Calculations on InAlN<sub>2</sub> [I-42d] with SevenNet-0 (machine-learned potential) yield a volume of 13.1 A^3/atom.

Calculations on Pd<sub>3</sub>Pt<sub>5</sub> [Amm2] with PBEsol yield a volume of 14.9 A^3/atom.

Calculations on AgLiTe [Pnma] with PBEsol yield a volume of 21.2 A^3/atom.

Calculations on NbRu<sub>2</sub>Ge [Fm-3m] with MACE-MPA-0 (machine-learned potential) yield a volume of 14.7 A^3/atom.

Calculations on La<sub>4</sub>Zn<sub>4</sub>Ge<sub>2</sub>InSn [Imm2] with HSE06 yield a volume of 25.0 A^3/atom.

Calculations on VMn<sub>2</sub>Ga [P4/mmm] with r2SCAN (remark: doubtful) yield a volume of 13.9 A^3/atom. As measured, VMn2Ga (Fm-3m) has a volume of 14.15 Å³/atom (diffraction).

With r2SCANh, we obtain for Ga<sub>2</sub>AlInP<sub>4</sub> [Amm2] a volume of 21.5 A^3/atom.

Calculations on hexagonal InGaO3 [P63/mmc] with r2SCAN+D4 yield a volume of 11.4 A^3/atom. Experiment gives InGaO3 (P63/mmc) a volume of 11.42 Å³/atom (diffraction).

Calculations on Zr<sub>3</sub>MnO [Pm-3m] with r2SCAN yield a volume of 17.6 A^3/atom.

Calculations on NbAsS [Immm] (+3% uniaxial strain along [001]) with HSE06 yield a volume of 17.3 A^3/atom.

Calculations on Ca<sub>2</sub>Pt<sub>3</sub>Sb [R-3m] with PBEsol yield a volume of 19.5 A^3/atom.

With PBEsol, we obtain for ScNiPdIn [F-43m] a volume of 16.0 A^3/atom.

Calculations on SnMg<sub>3</sub>SeTe<sub>3</sub> [Pmm2] with r2SCAN yield a volume of 34.7 A^3/atom.

Calculations on Sr<sub>2</sub>Au<sub>2</sub>ZnSi<sub>5</sub> [Amm2] (-1% uniaxial strain along [100]) with r2SCAN yield a volume of 19.6 A^3/atom.

With PBEsol, we obtain for In<sub>3</sub>Al<sub>2</sub>NAs<sub>4</sub> [R3m] a volume of 23.3 A^3/atom.

Calculations on MnFe<sub>2</sub>Ru [I4/mmm] with optPBE-vdW yield a volume of 11.4 A^3/atom.

Calculations on Ba<sub>4</sub>SrTe<sub>5</sub> [R-3m] (+2.4% uniaxial strain along [0001]) with HSE06 yield a volume of 42.8 A^3/atom.

With r2SCAN, we obtain for FeCoPt<sub>2</sub>Ni<sub>4</sub> [C222] a volume of 12.1 A^3/atom.

With HSE12s, we obtain for MgCdRh<sub>2</sub>Ge [Cm] a volume of 17.1 A^3/atom.

Calculations on Y<sub>6</sub>ZnAg [I4/mmm] with HSE06 yield a volume of 29.1 A^3/atom.

With OFR2, we obtain for MoPt<sub>2</sub>Ag [P4/mmm] a volume of 15.4 A^3/atom.

Calculations on PrAlO3 [R-3c] with SevenNet-0 (machine-learned potential) yield a volume of 11.0 A^3/atom. In experiments on PrAlO3 (R-3c), the volume is 10.78 Å³/atom (diffraction).

Calculations on CO (carbon monoxide) [P2<sub>1</sub>3] with vdW-DF3-opt2 yield a volume of 20.1 A^3/atom.

With MACE-MPA-0 (machine-learned potential), we obtain for Mg2CdZn3O6 [P3m1] (-0.8% biaxial strain in the (10-10) plane) a volume of 10.4 A^3/atom.